With PET-MAD-S 1.6+D3(BJ) (machine-learned potential), we obtain for a free-standing 2D crystal of GaS (gallium sulfide) (#187) (2-layer-thick film) a cleavage energy of 0.31 J/m2. Calculations on MgZn3Si4O12 (#5) with DFT (PBEsol) yield a Debye temperature derived from elastic moduli of 554.6 K. With PET-OMAD-S (machine-learned potential), we obtain for W4As4IBr3 (#6) (remark: doubtful: it includes the strain energy of another functional's geometry) an E_form of 0.07 eV/atom. Calculations on the (100) facet of Sr-Pt-Cd compound Sr2Pt2Cd (#71) (4.5 Å slab) with DFT (PBE) yield a γ_surf of 0.64 J/m2. With PET-MAD-S 1.6 (machine-learned potential), we obtain for NaCl-type GaAs a bulk modulus B0 of 82 GPa. When GaAs (cubic, F-43m) is measured, the bulk modulus is 75 GPa. Calculations on the (100) facet of ZrO2 (zirconium oxide) (#29) (7.9 Å slab) with DFT (PBE) (remark: doubtful: the cells may differ in a second way, such as a distortion that only some of them made, so their differences needn't come from the stated change) yield a calculated band gap of 3.63 eV. Experimentally, bulk ZrO2 (phase not stated) has a band gap of 5.8 eV (indirect). With r2SCAN meta-GGA, we obtain for the half-Heusler YAuPb(110) surface (11.9 Å slab) an electron work function of 3.92 eV. Calculations on SnGeTe2 (Cm) with r2SCAN meta-GGA yield a calculated band gap of 0.58 eV. With DFT (PBE), we obtain for the (100) facet of TaWN2 (tantalum tungsten nitride) (#44) (7.3 Å slab) a γ_surf of 2.27 J/m2. Calculations on FeTi2S2Se2 (#12) with DFT (PBEsol) yield a Debye temperature derived from elastic moduli of 500.5 K. Calculations on rutile WO2 (#136) with DFT (PBEsol) yield a mean atomic volume of 11.0 Å^3/atom. In experiments on WO2 (P21/c), the volume is 11.09 Å³/atom (diffraction). Calculations on a S substitutional on P (S_{P}) (8-fold site) in Sr3P4 (strontium phosphide) (#9) (1 out of 16) with r2SCAN+D3(BJ) yield a calculated max. energy gap near EF of 0.202 eV and a calculated energy gap between occupied and unoccupied states of 0.202 eV.